Computed values

Calculations on thorium titanate (ThTi<sub>2</sub>O<sub>6</sub>) (C2/c, #15) (ε = +1% along [010], all other strain components zero) with DFT (r2SCAN) yield a wavenumber of the lowest-lying optical phonon at the Brillouin zone centre (negative if imaginary) of 70.67 cm^-1, an orientationally averaged electronic relative permittivity ε<sub>r</sub>,∞ of 5.230 and a mean long-wavelength refractive index of 2.287.
With PBE0@PBE, we obtain for ordered In<sub>0.5</sub>Ga<sub>1.5</sub>O<sub>3</sub> (R3, #146) (under biaxial strain of -2.4% in the (0001) plane, other dimensions fixed) a theoretical band gap E<sub>g</sub> of 5.03 eV. In the lab, In0.5Ga1.5O3 (alloy, monoclinic beta-Ga2O3 type (dominant), C2/m) shows a band gap of 4.55 eV (film).
Calculations on ScGaN2 (P3m1) with DFT (PBE) yield a direction-averaged hole mass m<sub>h</sub> (harmonic mean) of 2.529 m0.
With DFT (PBEsol), we obtain for K<sub>3</sub>NaCr<sub>2</sub>O<sub>8</sub> (P-3m1, #164) a volume per atom of 15.4 Å³/atom. In the lab, it shows a volume of 15.96 Å³/atom (diffraction).